DFT results

Sn substituting for Bi in BiRuO3 in R3c (1 in 6) was studied in DFT (PBEsol), where its substitutional energy equals -0.39 eV.
The (100) surface of NbReSi4 in C2/m (4.0 Å film) was studied in PET-OMat-S (machine-learned potential), where its surface formation energy equals 2.00 J m-2.
Within HSE06@PBE, MgZnSSe (11-20) in P3m1 (film 4.1 angstroms in thickness) is found to have a computed minimum direct band gap of 4.062 eV.
A two-dimensional structure of Ga2SeS in R3m (1 ML) was studied in PBE+D3(BJ), where its cleavage energy equals 0.30 J m-2.
ScCuP2 in P4/nmm was studied in MACE-MPA-0 (machine-learned potential), where its lowest Γ-point phonon frequency excluding acoustic modes (imaginary reported as negative) equals -116.2 1/cm.
The (110) face of rutile (titanium dioxide) (film 6.4 angstroms in thickness) was studied in DFT (PBE) (remark: doubtful: it includes the strain energy of another functional's geometry), where its surface formation energy equals 0.22 J m-2. As measured, TiO2 (rutile, P42/mnm) has a mean surface energy of 2.2 J/m² (surface enthalpy).
Within DFT (r2SCAN), WAu in Pm-3m is found to have an atomic volume of 16.6 Å^3/atom.
LiSiTaO5 in C2/c was studied in SevenNet-l3i5 (machine-learned potential), where its formation energy from the elements equals -2.75 eV atom⁻¹.
Ti substituting for Ta in TaNi2 in I4/mmm (20% Ti) was studied in DFT-LDA, where its density of electronic states g(E) within roughly 0.4 eV on either side of the Fermi level equals 0.488 states/eV per atom.
TaNbFe4Al2 (11-20) in R-3m (film 10.4 angstroms in thickness) was studied in DFT (PBEsol) (remark: doubtful: it includes the strain energy of another functional's geometry), where its surface formation energy equals 3.01 J m-2.
Within DFT (PBEsol), Ba2SrPt3Sb3 in R32 is found to have a density of electronic states g(E) within roughly 0.4 eV on either side of the Fermi level of 0.550 states/eV per atom.
Within DFT (PBEsol), the neutral point defect Si_C in Ti5Si3C in P6_3/mcm (36 atoms per supercell) is found to have an avg. 1NN radial relaxation around the defect (+ outward, − inward) of 0.222 Å and a maximum displacement of a host atom from its unrelaxed position of 0.222 Å.
Within PBE+D3(BJ), S substituting for N (site 4 of 4) in α-Si3N4 in P31c (1 in 16) (remark: doubtful: the moment doesn't fit the electron count, so bands are partly filled on this k-mesh) is found to have a computed largest gap near EF of 4.038 eV and a computed gap between the highest occupied and lowest unoccupied levels of 0.000 eV. In experiments on undoped Si3N4 (P31c), the optical gap is 5.6 eV (powder, diffuse reflectance edge).
Pb2Bi2Te5 in Cm was studied in DFT (PBEsol), where its cell parameter a equals 14.07 Å, its lattice constant b equals 6.328 Å and its c-axis lattice parameter equals 9.917 Å.
Within DFT (PBE), the neutral point defect Ga_As (next to 2 Ga and 2 In) in In2GaAs3 in Cm (-1% biaxial (001) strain, 30-atom supercell, elemental reference states) (remark: doubtful) is found to have a formation energy E_f of 1.67 eV.
Within DFT (PBEsol), the point defect Al_Ni in CoPt2Ni in Pmmm (Al doping level: 25%) is found to have a density of electronic states g(E) within roughly 0.4 eV on either side of the Fermi level of 1.168 states/eV per atom, a spin polarisation near the Fermi level of -46.72 %, a net magnetic moment of the simulation cell (spin only) of 11.57 μ_B and a largest local spin magnetic moment μ_spin of 1.908 μ_B.
Within PBE+D3, a two-dimensional structure of Sb2Se2Te in R3m (2L) (remark: doubtful) is found to have an IP of 4.56 eV.
Within AM05, In3Al2P5 (11-20) in R3m (film 8.2 angstroms in thickness) is found to have an IP of 5.34 eV.
The neutral point defect Sc_i in lead scandium tantalate in Amm2 (30-atom supercell, elemental reference states) was studied in PET-OMat-S (machine-learned potential), where its formation energy E_f equals 0.72 eV.
Within DFT (PBEsol), LiGaS2 in P-3m1 is found to have a cell parameter a of 3.524 Å, a c-axis lattice parameter of 6.051 Å, a ρ of 3.592 g/cc, an average nearest-neighbor distance ⟨dNN⟩ of 2.500 Å and a min. internuclear distance of 2.463 Å. Experimentally, LiGaS2 (Pna21) has a density of 2.94 g/cm³ (calculated X-ray density).
Within revPBE+D3(BJ), Rb2ClI (110) in P4/mmm (film 8.8 angstroms in thickness) is found to have an electron affinity (EA) of 0.79 eV.
Within LDA (VWN), CaFCl in P3m1 is found to have a me* of 1.25 m₀.
RuSeTe (100) in Pmn2_1 (film 9.9 angstroms in thickness) was studied in rSCAN, where its computed bandgap equals 0.17 eV.
Within rev-vdW-DF2, a two-dimensional structure of orthorhombic tin selenide in Pnma (1 ML) (remark: doubtful) is found to have a hole eff. mass (directional harmonic avg.) of 0.126 m₀.